Computed values

Within r2SCAN, Zn3CdSe2Te2 [R3m] (under uniaxial strain of +0.75% in the [11-20] direction) is found to have an average volume per atom of 27.2 Å³ per atom.
TaCo3 [I4/mmm] was studied in PBEsol, where its average volume per atom equals 11.8 Å³ per atom. As measured, TaCo3 (Pm-3m) has a volume of 12.36 Å³/atom (diffraction).
GaIn5Rh4Ru2 [I4mm] (under uniaxial strain of +1% in the [110] direction) was studied in r2SCAN, where its average volume per atom equals 16.0 Å³ per atom.
Within r2SCAN, Hf2C [P4_2/mnm] is found to have an average volume per atom of 16.3 Å³ per atom.
Within LDA, Pt3Se4Te2 [P3m1] (at 1 gigapascals) is found to have an average volume per atom of 20.2 Å³ per atom.
ZrHfGe2Sb2 [Imma] was studied in mBEEF, where its average volume per atom equals 20.4 Å³ per atom.
Within MACE-MPA-0 (machine-learned potential), V2MoCr [Fm-3m] (+1.5% uniaxial strain along [110]) is found to have an average volume per atom of 13.5 Å³ per atom.
Within r2SCAN-L, Ba3SrN4Br2 [P1] is found to have an average volume per atom of 23.9 Å³ per atom.
calcium magnesium oxide [P4/nmm] was studied in vdW-DF3-opt1, where its average volume per atom equals 12.6 Å³ per atom.
GaRhS [Pmn2_1] (under uniaxial strain of -2% in the [010] direction) was studied in r2SCAN, where its average volume per atom equals 16.1 Å³ per atom.
H2MgO2 [Cm] was studied in optB86b-vdW, where its average volume per atom equals 7.8 Å³ per atom. In the lab, H2MgO2 (P-3m1) shows a volume of 8.15 Å³/atom (diffraction).
lanthanum niobate [I4_1/amd] was studied in PBEsol, where its average volume per atom equals 16.2 Å³ per atom. When LaNbO4 (C2/c) is measured, the volume is 13.95 Å³/atom (diffraction).
Within PBEsol, Al2GaPAs2 [P3m1] is found to have an average volume per atom of 22.0 Å³ per atom.
Within r2SCAN, δ-Ni3Nb (under uniaxial strain of +1% in the [010] direction) is found to have an average volume per atom of 12.1 Å³ per atom. In the lab, unstrained Ni3Nb (Pmmn) shows a volume of 12.44 Å³/atom (diffraction).
Within PBEsol, Zn3CdO4 [P-4m2] (under uniaxial strain of -1% in the [001] direction) is found to have an average volume per atom of 12.7 Å³ per atom.
AlFeCo2 [P4/mmm] was studied in HSE06, where its average volume per atom equals 11.8 Å³ per atom.